crystal	symmetry	method	unit-cell edge length a [angstrom]	experimental value
B2 YAu	Pm-3m	vdW-DF-cx	3.555	a = 3.559 Å (diffraction)